Calculated properties

Q: What does r2SCAN give for A15 V3Au ((111) in-plane biaxial strain of +1.5%, no out-of-plane cell relaxation) (remark: doubtful)?
A: The energy relative to the unstrained cell is 8.386 meV/atom.

Q: What does MACE-MPA-0 (machine-learned potential) give for Pd2GaS3 in Cm, No. 8?
A: The formation energy is -0.40 eV per atom.

Q: What does PBEsol give for SrMnF6 in P312 (on the lattice of CaMnF6)?
A: The largest spin moment on one atom is 2.681 μB, the magnetocrystalline anisotropy (positive for an easy axis) is -0.003 meV/atom and the magnetocrystalline anisotropy per volume (positive for an easy axis) is -0.038 MJ/m³.

Q: What does MS0 give for Mn2Pt5Co in P3m1, No. 156 ((0001) in-plane biaxial strain of +3%, no out-of-plane cell relaxation)?
A: The density of states within about 0.2 eV of the Fermi level is 0.731 states/eV per atom, the spin polarisation near the Fermi level is 27.87 % and the largest spin moment on one atom is 4.048 μB.

Task: estimate the LDA result for ZnCdGe2As4 in P1, No. 1 (remark: doubtful: it includes the strain energy of another functional's geometry).
Answer: formation energy -0.04 eV per atom

Task: estimate the HSE06 result for SrMoS4 in I4_1/amd, No. 141 ((001) in-plane biaxial strain of +4.5%).
Answer: lattice constant a 10.04 Å, lattice constant c 7.508 Å, density 2.737 g/cm³, mean distance to the nearest neighbour 2.318 Å, shortest distance from Mo to its first shell of neighbours 2.174 Å and longest distance from Mo to its first shell of neighbours 2.174 Å

As measured, CuWO4 (P-1) has a = 4.71, b = 5.845, c = 4.888 Å (on the paper's own axes). As measured, unstrained CuWO4 (distorted wolframite, P-1) has a density of 7.79 g/cm³ (single crystal, X-ray density, X-ray diffraction).
Task: estimate the r2SCAN result for triclinic CuWO4 (+1% strain applied along the [001] axis).
Answer: lattice constant a 4.687 Å, lattice constant b 4.887 Å, lattice constant c 5.935 Å, density 7.696 g/cm³, mean distance to the nearest neighbour 1.853 Å and shortest distance from Cu to its first shell of neighbours 1.912 Å

Q: What does r2SCAN+D3(BJ) give for C16H10ZnN4O2 in P-1, No. 2 (2 GPa) (remark: doubtful)?
A: The electron effective mass is 6.40 electron masses.

Task: estimate the HSE06 result for Al7N3Sb2As2 in P1.
Answer: calculated smallest direct gap 1.492 eV and median energy of the optical transitions 4.646 eV

Q: What does rigid-ion Morse (force field) give for Ba6ZrO8 in Fm-3m, No. 225 (strained +4.5% in shear between [110] and [001])?
A: The energy relative to the unstrained cell is 3.374 meV/atom and the shear stress is 1.140 GPa.

Q: What does PBEsol give for Sc2TeS in R3m?
A: The formation energy is -1.63 eV per atom.

Task: estimate the SCAN result for Zr2TiVS8 in P-3m1, No. 164.
Answer: magnetic moment 0.08 μB per atom

Task: estimate the SevenNet-0 (machine-learned potential) result for PrMnSi in P4/nmm, No. 129 (remark: doubtful: it relaxed to a cell whose proportions differ from the given one's by over 8%).
Answer: volume 20.5 Å³ per atom

Task: estimate the PBEsol result for Hf4CrC2N3 in I4mm (remark: not the ground state).
Answer: magnetic moment 0.21 μB per atom

Task: estimate the PBEsol result for W5Co in Cmmm, No. 65 (-1.5% strain applied along the [100] axis).
Answer: density of states within about 0.2 eV of the Fermi level 0.849 states/eV per atom, spin polarisation near the Fermi level -31.47 %, largest spin moment on one atom 1.225 μB, energy relative to the unstrained cell 3.403 meV/atom and uniaxial stress, positive in tension -4.870 GPa

Task: estimate the HSE06 result for U2Ta in P6/mmm.
Answer: density of states within about 0.2 eV of the Fermi level 0.938 states/eV per atom and mean Fermi velocity 3.485 10⁵ m/s

In the lab, unstrained Fe2O3 (R-3c) shows a density of 5.3 g/cm³ (native mineral).
Q: What does r2SCAN give for Rh2O3(II)-type Fe2O3 ((100) in-plane biaxial strain of -0.75%)?
A: The lattice constant a is 7.522 Å, the lattice constant b is 5.064 Å, the lattice constant c is 5.216 Å, the density is 5.338 g/cm³, the mean distance to the nearest neighbour is 1.969 Å and the shortest distance from Fe to its first shell of neighbours is 1.969 Å.

Task: estimate the r2SCAN result for Sr4GeTeSe4 in I4/m.
Answer: density 4.698 g/cm³, mean distance to the nearest neighbour 3.053 Å, lattice constant a 9.932 Å, lattice constant c 6.210 Å and mean distance from the Sr site to its 6 nearest neighbours 3.149 Å

Task: estimate the PBEsol+D3(BJ) result for C4H12F4O2Se2Sn2 in P-1 (+2.4% uniaxial strain along [100], other dimensions held) (remark: doubtful: the cell may not be fully relaxed).
Answer: hole mass (harmonic mean over directions) 2.610 m_e

Q: What does PBEsol+SOC give for full-Heusler ZrCo2Ga in Fm-3m (+1% biaxial strain in the (001) plane)?
A: The density of states within about 0.2 eV of the Fermi level is 0.499 states/eV per atom, the largest spin moment on one atom is 0.561 μB and the largest orbital moment on one atom, in size is 0.021 μB.

Q: What does AM05 give for SrAu3Ga2 in P6/mmm, No. 191?
A: The formation energy is -0.48 eV per atom.

Task: estimate the MVS result for MgMnSi in P4/nmm (+2.4% uniaxial strain along [001], other dimensions held).
Answer: magnetic moment 0.94 μB per atom

Task: estimate the PBEsol result for Cd3Dy in I4/mmm, No. 139 (+2.4% strain applied along the [110] axis).
Answer: volume 22.3 Å³ per atom

Q: What does PBEsol give for Li2MoS4 in Fd-3m?
A: The electron effective mass is 0.60 electron masses.